Computed values

Calculations on GePb₃C₃Sn in Pmm2, No. 25 (-0.75% uniaxial deformation along [100]) with r²SCAN (remark: doubtful) yield an energy relative to the unstrained cell of 0.512 meV/atom.
With r²SCAN, we obtain for diamond (carbon) ((001) plane strained biaxially by -1%) (remark: without LO-TO splitting) a top optical phonon of 1350 cm⁻¹. In the lab, unstrained C (diamond, Fd-3m) shows a highest zone-centre phonon of 1332 cm⁻¹ (single crystal, T2g, Raman).
Calculations on a nanosheet of TiSnSe₄ (+1.6% in-plane biaxial strain) with PBEsol yield a mean distance to the nearest neighbour of 2.594 Å, a height between the outermost atoms of 3.099 Å, a shortest distance from Sn to its first shell of neighbours of 2.700 Å and a longest distance from Sn to its first shell of neighbours of 2.755 Å.
Calculations on WC-type tantalum(III) nitride with PBEsol yield an energy of formation of -1.4 eV per atom. In the lab, TaN (phase not stated) shows a formation enthalpy of -59 kcal/mol (298 K).
Calculations on Cd5ZnS6 in R3 with PBE0@PBE yield a calculated smallest direct gap of 2.963 eV.
Calculations on a sheet of WS2 with r²SCAN yield a calculated band gap of 1.9 eV.
Calculations on ordered Al₀.₇₅Sc₀.₂₅N in P4̄3m, No. 215 (+0.8% uniaxial deformation along [110]) with PBE yield a volume of 12 Å³ per atom.
With PET-MAD-S 1.6 (machine-learned potential), we obtain for ordered Mg₀.₅Zn₀.₅O in P3m1, No. 156 ((0001) plane strained biaxially by +3%) a volume of 12 Å³ per atom.
With PBE0, we obtain for wurtzite InP in P63mc (+3% uniaxial strain along [0001]) a calculated band gap of 1.7 eV. Experimentally, InP (P63mc) has a band gap of 1.42 eV (nanostructure, 300 K, photoluminescence).
With PBE+U, we obtain for VReO3F2 in Cmcm a volume of 13 Å³ per atom.
With PET-MAD-S 1.6 (machine-learned potential), we obtain for a nanosheet of germanium(IV) selenide (GeSe₂) (+3.2% in-plane biaxial strain) (remark: without LO-TO splitting) a top optical phonon of 287 cm⁻¹.
With PBE, we obtain for BaSc₂ZrS₄ in C2/m, No. 12 ((001) plane strained biaxially by -0.75%) a lattice constant a of 11.99 Å, a lattice constant b of 3.698 Å, a lattice constant c of 8.153 Å, a density of 4.162 g/cm³, a mean distance to the nearest neighbour of 2.609 Å and a shortest distance from Zr to its first shell of neighbours of 2.653 Å.
With PBEsol, we obtain for actinium(III) chloride (AcCl₃) in P6₃/m, No. 176 a lowest optical phonon at the zone centre (negative if imaginary) of 64.85 cm⁻¹, a mean electronic relative permittivity of 3.528, a long-wavelength refractive index (mean over directions) of 1.878 and a birefringence (extraordinary less ordinary index) of 0.075.
With r²SCAN, we obtain for Ge2ZrO6 in Immm a hole mass (harmonic mean over directions) of 1.579 m_e.
Calculations on ordered Ge₀.₇₅Si₀.₂₅O₂ in Cmmm, No. 65 ((001) plane strained biaxially by +1.5%) with PBE yield a hole mass (harmonic mean over directions) of 1.397 m_e, an energy relative to the unstrained cell of 4.157 meV/atom and a mean in-plane stress, positive in tension of 4.864 GPa.
With WC, we obtain for Na₂LiGa₃S₃Se₃ in P31c, No. 159 a hole mass (harmonic mean over directions) of 0.455 m_e.
With vdW-DF-cx, we obtain for AgCuAu₂Sn₂ in Immm, No. 71 (remark: doubtful: it relaxed to a cell whose proportions differ from the given one's by over 8%) a density of states within about 0.2 eV of the Fermi level of 0.321 states/eV per atom.
Calculations on Pt₂Ni₂GeSi₃ in Pm, No. 6 with PBE yield a shortest distance from Si to its first shell of neighbours of 2.278 Å and a longest distance from Si to its first shell of neighbours of 2.723 Å.
Calculations on sodium hexafluorophosphate (NaPF₆) in Fm3̄m, No. 225 with PBEsol yield a bulk modulus of 22 GPa.
With WC, we obtain for Mn₃Al in Fm3̄m, No. 225 (remark: not the ground state) a density of states within about 0.2 eV of the Fermi level of 1.399 states/eV per atom, a mean Fermi velocity of 1.598 10⁵ m/s, a spin polarisation near the Fermi level of 26.45 % and a largest spin moment on one atom of 0.852 μB.
Calculations on yttrium orthoniobate (YNbO₄) in P2₁, No. 4 ((001) plane strained biaxially by -1%) with PBEsol yield a hole mass (harmonic mean over directions) of 1.692 m_e, an energy relative to the unstrained cell of 2.603 meV/atom and a mean in-plane stress, positive in tension of -3.363 GPa.
Calculations on MgFeO₂ in R3̄m, No. 166 with PBEsol yield a volume of 9 Å³ per atom.
With HSE06, we obtain for LiCuS₂ in Pnnm, No. 58 (-4.5% biaxial strain parallel to (010), zero out-of-plane strain) a calculated smallest direct gap of 1.656 eV.
With PET-OMat-S (machine-learned potential), we obtain for zinc-blende iron mononitride a volume of 9 Å³ per atom. Experiment gives FeN (F-43m) a volume of 9.99 Å³/atom (diffraction).
With PBEsol, we obtain for TiB12C2 in R-3m an energy of formation of -0.1 eV per atom.
Calculations on ScTiH₄ in R3̄m, No. 166 with PET-MAD-S 1.6 (machine-learned potential) yield a lowest optical phonon at the zone centre (negative if imaginary) of 215.0 cm⁻¹.
With r²SCAN, we obtain for a nanosheet of MoSSe a calculated band gap of 1.6 eV.
Calculations on CuPt-ordered InGaP2 in R3m with GLLB-SC yield a mean electron mass of 0.12 electron masses. Experiment gives InGaP2 (partially ordered, R3m) an electron mass of 0.08 m_e (film, from linear shift of interface free-electron to acceptor line in GaAs/InGaP2 heterostructure, magneto-photoluminescence).
With HSE06@PBE, we obtain for MgCdZn₂S₄ in P3m1, No. 156 ((0001) plane strained biaxially by -0.5%) a calculated band gap of 2.9 eV.
Calculations on tantalum digermanide (TaGe₂) in I4/mmm, No. 139 (ε = +3% along [100], all other strain components zero) with PET-OMat-S (machine-learned potential) yield a lowest optical phonon at the zone centre (negative if imaginary) of 137.7 cm⁻¹.
Calculations on ordered Hf₀.₅Zr₀.₅N in P4mm, No. 99 with PET-MAD-S 1.6 (machine-learned potential) yield an energy of formation of -1.9 eV per atom.
Calculations on cubic Laves phase HfW₂ with PBEsol yield a density of states within about 0.2 eV of the Fermi level of 0.443 states/eV per atom.